First-principles data

compound; space group; case; method; remark; formation energy [eV/atom]; measured
cubic PbHfO3; -; initial space group: Pm-3m; PBE; -; -2.53; -
ordered Hf0.25Zr0.25Ti0.5O2; Cm, No. 8; -; r²SCAN+D3(BJ)-ATM; -; -3.52; -
ordered Pt2Ge0.5Si0.5; P-6m2, No. 187; -; r²SCAN; -; -0.32; -
KMnFeF6; C2/c, No. 15; -; PBE+U; -; -2.88; -
ScTaO4; Pmn21, No. 31; -; LDA; doubtful: it includes the strain energy of another functional's geometry; -3.40; -
Li4H3O3Br; P21/m; -; LAK; doubtful: it includes the strain energy of another functional's geometry; -1.76; -
NbWAsP3; Cm, No. 8; -; PET-OMAD-S (machine-learned potential); -; -0.56; -
SnGeSi2O8; Cmm2; -; PBEsol; doubtful: it includes the strain energy of another functional's geometry; -2.16; -
CdGeAs2; Aem2; -; r²SCAN; -; -0.12; CdGeAs2 (I-42d): formation enthalpy = -64.8 kJ/mol
Ru2CuNi; Pmmm; -; WC; -; 0.28; -
TaGe2Sb; R3m, No. 160; -; SCAN; doubtful: it includes the strain energy of another functional's geometry; 0.24; -
Ag3YBr6; Fm-3m; -; PBE; doubtful: it includes the strain energy of another functional's geometry; -0.71; -
Mo3AlC2; P63/mmc; -; PBEsol; -; -0.11; -
ordered Si0.5Ge0.5; P63/mmc, No. 194; -; rSCAN; -; 0.48; -
CsCl-type TiAu; -; -; AM05; -; -0.32; -
cubic GeTe; Fm-3m; -; revPBE; -; -0.09; GeTe (R3m): formation enthalpy = -49.6 kJ/mol (at 298 K)
ordered In1.5Al0.5O3; R3, No. 146; -; SevenNet-0 (machine-learned potential); -; -1.91; -
Ca2MnP2; Cm, No. 8; -; PBE; -; -0.89; -
TiWRu2; P4/mmm, No. 123; -; r²SCAN; -; -0.29; -
ordered Zr0.5Ti0.5Se2; P21/m, No. 11; -; PBE; -; -1.12; -
LaVTaO6; P312, No. 149; -; r²SCAN; doubtful: it includes the strain energy of another functional's geometry; -3.21; -
ordered In0.75Ga0.25P0.5As0.5; R3m, No. 160; -; SevenNet-l3i5 (machine-learned potential); -; -0.25; -
ordered In0.5Ga0.5S; P-6m2, No. 187; -; r²SCAN+D3(BJ)-ATM; -; -0.77; -
Zr3TiO6Se2; Pm; -; SevenNet-l3i5 (machine-learned potential); -; -2.60; -
Sc2InGaN4; Fmmm; -; LDA; -; -1.23; -
ordered Ga0.5Al0.5As0.5Sb0.5; Pmm2, No. 25; -; LDA; -; -0.24; -
CaGdPt2B2; Pmc21, No. 26; -; PBE+U; -; -0.59; -
SnSi4C3Ge2; P3m1; -; PET-OMAD-S (machine-learned potential); doubtful: it includes the strain energy of another functional's geometry; 0.10; -
MoReSTe3; P3m1; -; LDA; doubtful: it includes the strain energy of another functional's geometry; -0.18; -
ZnY2SnS6; P-6m2, No. 187; -; PBE; -; -1.13; -
ZnScGaO4; R3m, No. 160; -; SevenNet-l3i5 (machine-learned potential); -; -2.33; -
CsCl-type TaRu; -; -; r²SCAN; -; -0.31; -